[rev-vdW-DF2] TiBr3 (space group Pm-3m): site magnetic moment (max.) = 0.84 μ_B, μ0M = 0.09 T, abs((N_↑ − N_↓)/(N_↑ + N_↓)) at EF = 97 %, energy of the lowest non-ferromagnetic order relative to the ferromagnetic state = 11 meV per magnetic atom
[r²SCAN] MgPd₂ (space group Immm, no. 71): shear elastic modulus = 36 GPa, Young's modulus E = 98 GPa
[HSE06] cubic Na₃Bi: calculated band gap = 0.12 eV; vs experiment: Na3Bi (bilayer (two triple layers), (001) oriented, P63/mmc): band gap = 0.41 eV (few layers, film, 2 layers, 5 K, scanning tunnelling spectroscopy)
[r²SCAN] zb-CrAs: average volume per atom = 22.4 Å³ per atom; vs experiment: CrAs (Pnma): volume = 15.57 Å³/atom (diffraction)
[HSE06] pyrochlore-type PbTiO₃: calculated band gap = 0.00 eV
[r²SCAN] LuAuSi (space group P6̄m2, no. 187): compression modulus = 91 GPa
[r²SCAN+rVV10] TaO₂F (space group P2₁/c, no. 14): heat of formation = -3.24 eV atom⁻¹
[r²SCAN] AgF₃ (space group R3̄c, no. 167): average volume per atom = 15.2 Å³ per atom